DFT results

formula & symmetry & case & experiment & theory & remark & result \\
\hline
Au$_{2}$Pd$_{2}$Zn & I4/mmm & - & - & r2SCAN+SOC & - & volume 15.5 Å³ per atom \\
C$_{4}$Ge$_{2}$HfTi & P3m1 & - & - & PBEsol & - & lowest optical phonon at the zone centre (negative if imaginary) 46.05 cm⁻¹ \\
damiaoite (In$_{2}$Pt) & - & +2.4% (111) biaxial strain & - & HSE06 & - & density of states within about 0.2 eV of the Fermi level 0.336 states/eV per atom; mean Fermi velocity 12.89 10⁵ m/s; mean in-plane stress, positive in tension 3.659 GPa \\
AlAsGa$_{3}$N$_{3}$ & Pm & - & - & PBEsol & - & lowest optical phonon at the zone centre (negative if imaginary) 71.41 cm⁻¹ \\
tetragonal lanthanum vanadate & I4$_{1}$/amd & - & LaVO4 (P21/c): volume 13.91 Å³/atom (diffraction) & LDA & - & volume 14.5 Å³ per atom \\
O$_{8}$PdSrV$_{2}$ & P$\bar{3}$ & - & - & r2SCAN+D3(BJ) & without LO-TO splitting & top optical phonon 959 cm⁻¹ \\
Pt$_{2}$Sc$_{3}$ & P$\bar{3}$m1 & - & - & HSE06 & - & lowest optical phonon at the zone centre (negative if imaginary) 97.05 cm⁻¹ \\
C$_{4}$N$_{6}$ & Cmce & pressure: 6 GPa & - & CAM-B3LYP & - & computed smallest direct gap 5.982 eV \\